Computed values

We ran the study of a defect (r2SCAN, against HSE06's band edges, with one trapped carrier's self-interaction removed) on Sb on Te's site in Li3MgAlTe4 [Pnma] and found that its defect's formation energy in mid-gap, under the growth that favours it is 0.88 eV.
We ran a learned potential, on a structure that the potential relaxed and DFT didn't on Sc<sub>3</sub>Co<sub>5</sub>Ge<sub>2</sub> [R-3m] and found that its volume by a learned potential, on a structure that it relaxed and DFT didn't is 13.42 Å³ per atom, its formation energy by a learned potential, on a structure that it relaxed and DFT didn't is -0.434 eV per atom and its energy above rivals by a learned potential, on a structure that it relaxed and DFT didn't is 124 meV per atom.
When the (111) surface of CsTlF2 [P21/m] is calculated with r2SCAN+rVV10, the ionization potential is 5.23 eV.
We ran an estimate of Eu²⁺'s light (r2SCAN+U ΔSCF and a learned potential's force constants) on KBa<sub>2</sub>Br<sub>5</sub> [P2<sub>1</sub>/c] and found that its estimated Stokes shift of Eu²⁺ is 0.15 eV and its estimated width of Eu²⁺'s emission band at 300 K is 149 meV.
We ran r2SCAN+rVV10 on zirconium diselenide [Fd-3m] and found that its energy of formation is -1.56 eV per atom.
We ran GGA-PBEsol on ZrMoRu2P2 [Pmn21] and found that its energy of formation is -0.90 eV per atom.
When rhodplumsite (Rh<sub>3</sub>Pb<sub>2</sub>S<sub>2</sub>) is calculated with GGA-PBE, the net moment is 0.00 μB per atom.
We ran VASP (PBEsol with hybrid band edges) on phosphorus-doped ZnTe containing 32 mol% MgTe, with a dopant concentration of 10^18 cm⁻³, after growth in 10^−1 bar of hydrogen at 500 °C and anion share 0.25 followed by annealing at 450 °C and found that its log10 of the holes per cm³ is 16.19 and its supersaturation is 0.359 eV.
When Hf3N4 [P21/m] is calculated with r²SCAN, the volume is 13.6 Å³ per atom. When Hf3N4 (I-43d) is measured, the volume is 10.75 Å³/atom (diffraction).
We ran our DFT code (PBEsol) on MoSe2: monolayer MoSe2 with 1 Mo, 1 Ti and 1 H added, structure 855ca0 and found that its energy from the start is -0.53 eV.
We ran r2SCAN+rVV10 on NaSbClF<sub>5</sub> [P1] (remark: or more) and found that its hole mass in the heaviest direction is 50 mₑ.
We ran r2SCAN+rVV10 on CsCl-type YRh and found that its net moment is 0.00 μB per atom.
We ran PET-MAD, on a structure that it relaxed and DFT didn't on beta-cobalt aluminide (110) and found that its adsorption energy of Cl by a learned potential, which relaxed the structure is -1.22 eV, its adsorption energy of OH by a learned potential, which relaxed the structure is -0.72 eV and its adsorption energy of Cl less that of OH by a learned potential, which relaxed the structure is -0.50 eV.
When Zr<sub>2</sub>Co<sub>2</sub>In [P4/mbm] is calculated with r²SCAN, the volume is 17.4 Å³ per atom.
We ran r²SCAN on PtRhO2N [P21/c] and found that its density is 11.00 g/cm³, its energy above competing phases is 307 meV/atom and its cohesive energy is 4.59 eV/atom.
When Rh<sub>8</sub>PtAu (001) [P4/mmm] is calculated with learned potential, on a structure that it relaxed and DFT didn't, the adsorption energy of N by a learned potential, on a structure that it relaxed and DFT didn't is -0.36 eV, the adsorption energy of O by a learned potential, on a structure that it relaxed and DFT didn't is 0.48 eV and the adsorption energy of N less that of O by a learned potential, on a structure that it relaxed and DFT didn't is -0.84 eV.
We ran our DFT code (PBEsol) on Si: the Si(001) surface with 1 B, 1 P, 1 Si and 1 H added, structure 253c9a and found that its energy from the start is -2.53 eV.
We ran GGA-PBE on the +1%-strained H<sub>3</sub>C–Si(O)(O)–O–Si–H dimer structure and found that its strain and crowding energy is 0.41 eV per dimer and its ionisation energy is 4.27 eV.
We ran r2SCAN+rVV10 on K2PdAs2 [Cmcm] and found that its density is 4.05 g/cm³, its energy above competing phases is -69 meV/atom and its cohesive energy is 3.09 eV/atom.
When HgThV<sub>2</sub>O<sub>8</sub> [I-4m2] is calculated with r2SCAN+rVV10, the net moment is 0.00 μB per atom.
When SnGeO<sub>3</sub> [P-31c] is calculated with HSE06+D3, the theoretical least direct gap is 3.84 eV, the density is 5.60 g/cm³ and the energy above competing phases is 20 meV/atom.
When nickel dioxide (0001) [P-3m1] (no spin) is calculated with GGA-PBE, the ionization potential is 8.05 eV.
We ran a learned potential, harmonic, on a structure that the potential relaxed and DFT didn't on Ba<sub>3</sub>CaNd<sub>8</sub>Pd<sub>4</sub>O<sub>20</sub> [I4] (element: Ca) and found that its lowest optical phonon at Γ (negative if imaginary) by a learned potential is 75 cm⁻¹, its highest phonon at Γ without the LO shift by a learned potential is 704 cm⁻¹, its lowest phonon among the waves that double the cell (negative if imaginary) by a learned potential is 53 cm⁻¹, its most imaginary phonon (negative, or 0 if there is none) by a learned potential is 0 cm⁻¹, its top of the phonon spectrum by a learned potential is 706 cm⁻¹ and its mean phonon frequency by a learned potential is 276 cm⁻¹.
We ran r²SCAN on ScMg<sub>2</sub>Al<sub>20</sub> [Amm2] and found that its density is 2.69 g/cm³, its energy above competing phases is 57 meV/atom, its cohesive energy is 3.48 eV/atom and its states at Fermi level is 0.33 per eV per atom.